crystal, space group, system, observed, theory, result
AsS3Tl3, #160, ε_biax = +0.8% in the (0001) plane, -, GW (G0W0@PBE), calculated smallest direct gap 1.310 eV
Hg2InLiS2Se2, #81, ε_biax = +2% in the (001) plane, -, rSCAN, calculated smallest direct gap 0.937 eV
CdF6MgRb2, #225, ε_biax = +2% in the (001) plane, -, r2SCANh, calculated smallest direct gap 6.783 eV
C4H10Se, P21, -, -, HSE06+D3(BJ), calculated smallest direct gap 4.767 eV; hole mass (harmonic mean over directions) 3.944 m_e
CO2 phase III, -, pressure: 4 GPa, -, RS-DDH, calculated smallest direct gap 12.17 eV
GeMg3O7Zn3, #160, at the lattice parameters of Mg3CdZn3O7, -, GGA-PBEsol, calculated smallest direct gap 1.007 eV
Bi2O8Sr3, #166, at the lattice parameters of Sr3V2O8, -, GW (G0W0@PBE), calculated smallest direct gap 3.134 eV
Hf2S5SeTi, #156, at the lattice parameters of Hf2SnS5Se, -, HSE06+D3(BJ), calculated smallest direct gap 0.956 eV; median energy of the optical transitions 4.333 eV
AlBN2, P3m1, +1.5% biaxial strain in the (0001) plane, -, GGA-PBEsol, calculated smallest direct gap 4.817 eV
CsRbCaH4, Cmcm, -, -, GGA-PBEsol, calculated smallest direct gap 2.897 eV
W3S5Se, P3m1, -, -, LDA, calculated smallest direct gap 1.405 eV
BTe, #42, -, -, HSE06+D3, calculated smallest direct gap 3.159 eV
Al3F4GaS4, #156, -, -, r2SCAN+D3(BJ), calculated smallest direct gap 4.404 eV
Li7NbO6, #146, "+2% equibiaxial strain in (11-20), other strain components zero", -, HSE06@PBE, calculated smallest direct gap 5.961 eV
hexagonal La2O3, #164, ε_biax = +1% in the (11-20) plane, "La2O3 (C-form, Ia-3): optical gap 5.6 eV (film, onset of strong absorption, UV absorption edge)", PBE0@PBE, calculated smallest direct gap 6.547 eV
C7H8N4Te, #4, ε_biax = -3% in the (010) plane, -, HSE06+D3, calculated smallest direct gap 2.387 eV
Sc3InN4, Pm-3m, -1% biaxial strain in the (001) plane, -, GGA-PBEsol, calculated smallest direct gap 0.587 eV
BiCu2O2Se2Y, #35, pressure: 15 GPa, -, HSE, calculated smallest direct gap 2.623 eV
CS2, #136, pressure: 0.5 GPa, -, LDA, calculated smallest direct gap 2.439 eV
Hg2Pb2SSe3, #160, -, -, HSE, calculated smallest direct gap 1.041 eV
La3NbO7, Pnma, -2.4% biaxial strain in the (100) plane, -, HISS, calculated smallest direct gap 5.053 eV; hole mass (harmonic mean over directions) 1.869 m_e
Cd7BeS6Se2, P3m1, -, -, GGA-PBEsol, calculated smallest direct gap 0.652 eV
GeMg2Se4, #227, ε_biax = +0.75% in the (001) plane, "unstrained GeMg2Se4 (orthorhombic, Pnma): band gap 2.02 eV (single crystal)", HSE, "calculated smallest direct gap 0.193 eV; energy relative to the unstrained cell 0.539 meV/atom; mean in-plane stress, positive in tension 0.443 GPa"
LiH4PCO3, #14, -, -, rVV10, calculated smallest direct gap 5.669 eV
CsF6Rb2Rh, #225, -, -, TASK, calculated smallest direct gap 2.922 eV
AgCuF2S2Sr2, #115, -, -, rSCAN, calculated smallest direct gap 1.617 eV
La3S7Ta, #63, "+3% equibiaxial strain in (001), other strain components zero", -, HSE, "calculated smallest direct gap 2.061 eV; energy relative to the unstrained cell 18.64 meV/atom; mean in-plane stress, positive in tension 3.961 GPa"
CaLi2Nb2O7, #139, -, -, GW (G0W0@r2SCAN), calculated smallest direct gap 3.547 eV
GeMgO3, #146, ε_biax = -3.6% in the (0001) plane, "unstrained GeMgO3 (Pbca): optical gap 5.68 eV (polycrystal, 295 K, diffuse reflectance)", GGA-PBEsol, calculated smallest direct gap 2.925 eV
ZnZrF6, R-3m, on the lattice of CdZrF6, -, PBEsol+U, calculated smallest direct gap 6.023 eV
YGaI2Cl2, P-1, "+2% biaxial strain in the (001) plane, other dimensions held", -, HSE, calculated smallest direct gap 2.665 eV; hole mass (harmonic mean over directions) 0.780 m_e
Cd5O6Zn, #157, -, -, HSE, calculated smallest direct gap 1.227 eV